DFT results

Calculations on Hf2SSe3 [P3m1] (-1% biaxial strain in the (0001) plane) with LDA yield a volume per atom of 22.2 Å³/atom.
Calculations on Si7Ge [P-43m, no. 215] with LDA yield a G_VRH of 61.84 GPa, a VRH Young's modulus of 152.2 GPa, a C11 of 156.7 GPa, a C12 of 62.70 GPa and a C44 of 74.32 GPa.
Calculations on BaMnSn2 [I4/mmm, no. 139] with PET-OMat-S (machine-learned potential) yield a B0 of 31 GPa.
With PBE, we obtain for Ge3Si3N8 [Imm2, no. 44] (ε_biax = +1% in the (001) plane) a distance from Ge to its farthest first-shell neighbor of 2.010 Å and a lattice strain perpendicular to the (001) planes of -0.760 %.
Calculations on TiTaW2Mo4 [P4/mmm, no. 123] with LDA yield a lowest Γ-point phonon frequency excluding acoustic modes (imaginary reported as negative) of 119.4 1/cm.
With PBEsol, we obtain for MgZn2Te3 [P63mc] (remark: without LO-TO splitting) a highest optical phonon frequency at Γ of 292 1/cm.
Calculations on GeSi2O6 [C2, no. 5] with PBE yield an a of 8.803 Å, a b lattice parameter of 5.000 Å, a lattice parameter c of 5.586 Å, a ρ of 3.037 g/cm3, an average nearest-neighbor distance of 1.656 Å and a lattice angle β of the conventional cell of 90.66 °.
With r2SCAN, we obtain for Al2PAs [Ima2, no. 46] a volume per atom of 21.7 Å³/atom.
Experimentally, Sr3PbO (Pm-3m) has a volume of 27.32 Å³/atom (diffraction). Calculations on antiperovskite Sr3PbO with r2SCAN yield a volume per atom of 27.7 Å³/atom.
Calculations on Pb2CdSn3Te6 [P4/mmm, no. 123] (-0.5% strain applied along the [110] axis) with PBEsol yield an E(ε) − E(0) of 0.398 meV per atom and a uniaxial normal stress (compression negative) of -0.614 GPa.
With PET-OMat-S (machine-learned potential), we obtain for Ti4Pt3NiSi8 [Pm, no. 6] (-2% strain applied along the [001] axis) a volume per atom of 15.3 Å³/atom.
With PBE, we obtain for SrNi4Sn2 [I4/mcm, no. 140] a max. atomic spin moment ms of 0.000 Bohr magnetons.
With PBE+D3, we obtain for CaCO3 [Pnma] (+2.4% biaxial strain in the (001) plane) (remark: doubtful) a harmonic average of the effective mass of holes over crystal directions of 2.671 m0.
With PBEsol, we obtain for Pd3NiGe2Si2 [Pm, no. 6] (ε_biax = -1% in the (001) plane) an a of 5.497 Å, a b lattice parameter of 3.430 Å, a lattice parameter c of 6.119 Å, a ρ of 8.339 g/cm3, an average nearest-neighbor distance of 2.398 Å and a d_min(Pd–first shell) of 2.344 Å.
With HSE06@PBE, we obtain for a sheet of Al3Se2S a calculated minimum vertical band gap of 2.775 eV.
With PET-OMat-S (machine-learned potential), we obtain for chalcopyrite BeGeP2 (-1.5% strain applied along the [001] axis) a lowest Γ-point phonon frequency excluding acoustic modes (imaginary reported as negative) of 134.0 1/cm.